LaSbS2Br2 (P21/c)
functional: rev-vdW-DF2
computed direct gap E$_{g}$^dir: 2.08 eV

UO2 (Fm-3m)
functional: revPBE+D3
volume per atom: 13.1 Å³/atom
experiment: volume = 13.63 Å³/atom (diffraction)

KSbSe2 (P-1)
functional: vdW-DF2
computed direct gap E$_{g}$^dir: 1.06 eV

lead hexaferrite (PbFe$_{12}$O$_{19}$)
functional: PBE+D3
remark: D3 may have made this false
formation energy: -1.28 eV per atom

Ce$_{6}$Si$_{4}$S$_{17}$ (P$\bar{1}$)
functional: GGA-PBEsol
spin moment per Ce atom: 1.01 μ_B

HgCr$_{2}$Se$_{4}$ (mercury chromium selenide) (Fd$\bar{3}$m)
functional: LDA
P-wave velocity: 4.07 km s⁻¹
transverse sound speed c$_{T}$: 1.89 km s⁻¹
characteristic Debye temperature Θ: 229 K
experiment: Debye temperature = 540 K (spinel, high temperature range)

sphalerite-type copper monofluoride
functional: BEEF-vdW
a: 4.959 angstrom

rock-salt europium monotelluride
functional: GGA-PBEsol
total magnetic moment per atom: 3.49 μ_B/atom

B20 AlPt (P2$_{1}$3)
functional: revTPSS
a: 4.868 angstrom
experiment: a = 4.864 Å (cubic chiral B20 (FeSi type), 300 K, powder XRD)

layered lithium cobalt dioxide
functional: LDA
remark: without LO-TO splitting
highest-frequency Γ mode without LO–TO splitting: 604 cm^-1
experiment: highest zone-centre phonon = 595 cm⁻¹ (rhombohedral layered, Raman spectroscopy)

W18O49 (P2/m)
functional: RPBE
volume per atom: 13.7 Å³/atom
experiment: volume = 13.16 Å³/atom (diffraction)

BaPdI$_{4}$O$_{12}$ (P1)
functional: r2SCAN+D3
formation energy: -0.76 eV per atom